We ran PET-OMat-S (machine-learned potential) on MgCdPCl [Pmm2] and found that its shear modulus (VRH average) is 13.21 GPa, its Hill-averaged Young's modulus is 34.42 GPa, its Poisson's ratio (Voigt–Reuss–Hill average) is 0.303, its longitudinal wave velocity of the polycrystalline aggregate is 3.894 km s⁻¹, its transverse elastic wave velocity in the polycrystal is 2.072 km s⁻¹ and its Debye temperature derived from elastic moduli is 228.6 K.
When ordered Zr0.125Ti0.875N [C2/m, monoclinic] is calculated with PET-OMat-S (machine-learned potential), the shear modulus (VRH average) is 146.4 GPa and the Hill-averaged Young's modulus is 371.0 GPa.
We ran PET-MAD-S 1.6 (machine-learned potential) on AuAg9In2 [Cmmm, orthorhombic] and found that its shear modulus (VRH average) is 24.85 GPa, its Hill-averaged Young's modulus is 67.64 GPa, its Poisson's ratio (Voigt–Reuss–Hill average) is 0.361, its longitudinal wave velocity of the polycrystalline aggregate is 3.267 km s⁻¹, its transverse elastic wave velocity in the polycrystal is 1.524 km s⁻¹ and its Debye temperature derived from elastic moduli is 194.7 K.
We ran LDA on ordered InP0.5As0.5 [P3m1, trigonal] and found that its shear modulus (VRH average) is 30.16 GPa, its Hill-averaged Young's modulus is 78.29 GPa, its elastic stiffness constant C11 is 108.8 GPa, its elastic stiffness constant C12 is 48.02 GPa, its elastic stiffness constant C13 is 35.55 GPa and its elastic stiffness constant C33 is 125.6 GPa.
When ordered Mg0.6Cd0.4O [Immm, orthorhombic] is calculated with MACE-MPA-0 (machine-learned potential), the shear modulus (VRH average) is 68.06 GPa and the Hill-averaged Young's modulus is 174.9 GPa.
We ran PET-MAD-S 1.6 (machine-learned potential) on Mg3Hg3Se2Te4 [P3m1] and found that its shear modulus (VRH average) is 13.60 GPa, its Hill-averaged Young's modulus is 36.76 GPa, its elastic stiffness constant C11 is 63.04 GPa, its elastic stiffness constant C12 is 32.06 GPa, its elastic stiffness constant C13 is 27.40 GPa and its elastic stiffness constant C33 is 70.55 GPa.
We ran MACE-MPA-0 (machine-learned potential) on Sr2HfTiO6 [P4/mmm] and found that its shear modulus (VRH average) is 101.2 GPa, its Hill-averaged Young's modulus is 252.8 GPa, its elastic stiffness constant C11 is 300.9 GPa, its elastic stiffness constant C12 is 112.9 GPa, its elastic stiffness constant C13 is 89.70 GPa and its elastic stiffness constant C33 is 324.1 GPa.
When Cd4HgS5 [P63mc] is calculated with Stillinger-Weber (force field), the shear modulus (VRH average) is 37.64 GPa, the Hill-averaged Young's modulus is 94.04 GPa and the E − E(P3m1 order, 20% unlike pairs) is -0.001 meV atom⁻¹.
We ran PET-OMAD-S (machine-learned potential) on AgHg2GaS4 [Pmn21] and found that its shear modulus (VRH average) is 17.95 GPa, its Hill-averaged Young's modulus is 49.12 GPa, its Poisson's ratio (Voigt–Reuss–Hill average) is 0.369, its longitudinal wave velocity of the polycrystalline aggregate is 3.681 km s⁻¹, its transverse elastic wave velocity in the polycrystal is 1.679 km s⁻¹ and its Debye temperature derived from elastic moduli is 198.0 K.
When Nb3V3Ru2 [R3m, rhombohedral] is calculated with PET-OMat-S (machine-learned potential), the shear modulus (VRH average) is 71.96 GPa, the Hill-averaged Young's modulus is 193.7 GPa, the elastic stiffness constant C11 is 299.5 GPa, the elastic stiffness constant C12 is 155.9 GPa, the elastic stiffness constant C13 is 173.2 GPa and the elastic stiffness constant C33 is 282.5 GPa.
We ran MACE-MPA-0 (machine-learned potential) on In3As2Sb [P3m1, trigonal] and found that its shear modulus (VRH average) is 18.04 GPa, its Hill-averaged Young's modulus is 47.89 GPa, its elastic stiffness constant C11 is 76.41 GPa, its elastic stiffness constant C12 is 34.01 GPa, its elastic stiffness constant C13 is 28.75 GPa and its elastic stiffness constant C33 is 79.90 GPa.
Experiment gives AlAs (F-43m) a shear modulus of 42.4 GPa, a Young's modulus of 116 GPa, a C11 of 119.9 GPa (zincblende), a C12 of 57 GPa, a C44 of 59.4 GPa (cubic, 298 K) and a Poisson's ratio of 0.3 (zincblende). We ran PET-MAD-S 1.6 (machine-learned potential) on zinc-blende AlAs and found that its shear modulus (VRH average) is 40.00 GPa, its Hill-averaged Young's modulus is 100.4 GPa, its elastic stiffness constant C11 is 103.9 GPa, its elastic stiffness constant C12 is 50.26 GPa, its elastic stiffness constant C44 is 52.32 GPa and its Poisson's ratio (Voigt–Reuss–Hill average) is 0.255.
When LiFeHf2O6 [R3, rhombohedral] is calculated with PET-OMat-S (machine-learned potential), the shear modulus (VRH average) is 66.90 GPa, the Hill-averaged Young's modulus is 172.3 GPa, the elastic stiffness constant C11 is 256.3 GPa, the elastic stiffness constant C12 is 113.0 GPa, the elastic stiffness constant C13 is 70.85 GPa and the elastic stiffness constant C33 is 211.8 GPa.
We ran PET-OMAD-S (machine-learned potential) on Sc2GaAl3N6 [P-1] and found that its shear modulus (VRH average) is 159.6 GPa, its Hill-averaged Young's modulus is 385.9 GPa, its frequency of the highest optical mode at Γ in the computed cell is 761.0 cm⁻¹, its E − E(C2/m order, 57% unlike pairs) is -18.90 meV atom⁻¹, its Poisson's ratio (Voigt–Reuss–Hill average) is 0.209 and its longitudinal wave velocity of the polycrystalline aggregate is 9.601 km s⁻¹.
When ordered Ta0.25Nb0.75Sb [Pmm2, orthorhombic] is calculated with MACE-MPA-0+D3(BJ) (machine-learned potential), the shear modulus (VRH average) is 74.57 GPa, the Hill-averaged Young's modulus is 194.9 GPa, the Poisson's ratio (Voigt–Reuss–Hill average) is 0.307, the longitudinal wave velocity of the polycrystalline aggregate is 5.327 km s⁻¹, the transverse elastic wave velocity in the polycrystal is 2.812 km s⁻¹ and the Debye temperature derived from elastic moduli is 340.1 K.
When TiNb2CN2 [P-6m2, hexagonal] is calculated with PET-OMat-S (machine-learned potential), the shear modulus (VRH average) is 164.1 GPa, the Hill-averaged Young's modulus is 410.0 GPa, the elastic stiffness constant C11 is 494.8 GPa, the elastic stiffness constant C12 is 154.1 GPa, the elastic stiffness constant C13 is 121.8 GPa and the elastic stiffness constant C33 is 687.7 GPa.
When ZrSe2 [P-3m1, trigonal] is calculated with PBE+D3(BJ), the shear modulus (VRH average) is 26.64 GPa, the Hill-averaged Young's modulus is 63.94 GPa, the elastic stiffness constant C11 is 110.5 GPa, the elastic stiffness constant C12 is 22.12 GPa, the elastic stiffness constant C13 is 8.73 GPa and the elastic stiffness constant C33 is 48.68 GPa.
As measured, Mn (I-43m) has a Young's modulus of 200 GPa (293 K). As measured, Mn (cubic) has a Poisson's ratio of 0.24. As measured, Mn (α, complex cubic, I-43m) has a shear modulus of 77.6 GPa. We ran GGA-PBEsol on Mn [Im-3m, cubic] (remark: doubtful) and found that its shear modulus (VRH average) is 55.77 GPa, its Hill-averaged Young's modulus is 155.4 GPa and its Poisson's ratio (Voigt–Reuss–Hill average) is 0.393.
When ZrOs [Pm-3m] is calculated with MACE-MPA-0 (machine-learned potential), the shear modulus (VRH average) is 102.8 GPa, the Hill-averaged Young's modulus is 269.1 GPa, the elastic stiffness constant C11 is 382.2 GPa, the elastic stiffness constant C12 is 162.1 GPa, the elastic stiffness constant C44 is 98.17 GPa and the Poisson's ratio (Voigt–Reuss–Hill average) is 0.309.
Measurements on MgAg (Pm-3m) find a C11 of 84 GPa (B2, single crystal, 298 K), a C12 of 57.65 GPa (beta', single crystal, 200 K) and a C44 of 47.5 GPa (at 300 K, by ultrasonic pulse-echo, on a single crystal). When B2 MgAg [Pm-3m, cubic] is calculated with PET-MAD-S 1.6 (machine-learned potential), the shear modulus (VRH average) is 28.71 GPa, the Hill-averaged Young's modulus is 75.10 GPa, the elastic stiffness constant C11 is 80.16 GPa, the elastic stiffness constant C12 is 57.73 GPa, the elastic stiffness constant C44 is 52.78 GPa and the Poisson's ratio (Voigt–Reuss–Hill average) is 0.308.
We ran PET-OMat-S (machine-learned potential) on SiWN2 [P3m1] and found that its shear modulus (VRH average) is 155.6 GPa, its Hill-averaged Young's modulus is 393.5 GPa, its elastic stiffness constant C11 is 551.6 GPa, its elastic stiffness constant C12 is 244.0 GPa, its elastic stiffness constant C13 is 116.7 GPa and its elastic stiffness constant C33 is 477.6 GPa.
We ran PET-OMAD-S+D3(BJ) (machine-learned potential) on ordered AlTe0.5Se0.5 [R3m, rhombohedral] and found that its shear modulus (VRH average) is 10.40 GPa, its Hill-averaged Young's modulus is 28.47 GPa, its elastic stiffness constant C11 is 77.16 GPa, its elastic stiffness constant C12 is 28.39 GPa, its elastic stiffness constant C13 is 17.93 GPa and its elastic stiffness constant C33 is 52.35 GPa.
We ran SevenNet-0 (machine-learned potential) on Nb3MoCo12 [P4/mmm, tetragonal] and found that its shear modulus (VRH average) is 58.62 GPa, its Hill-averaged Young's modulus is 161.8 GPa, its elastic stiffness constant C11 is 274.3 GPa, its elastic stiffness constant C12 is 196.3 GPa, its elastic stiffness constant C13 is 199.8 GPa and its elastic stiffness constant C33 is 286.3 GPa.
We ran SCAN on β-Li3Sb (remark: doubtful: the result may have an error that comes from the set-up or the analysis) and found that its shear modulus (VRH average) is 11.73 GPa, its Hill-averaged Young's modulus is 31.03 GPa, its elastic stiffness constant C11 is 42.85 GPa, its elastic stiffness constant C12 is 22.36 GPa and its elastic stiffness constant C44 is 12.83 GPa.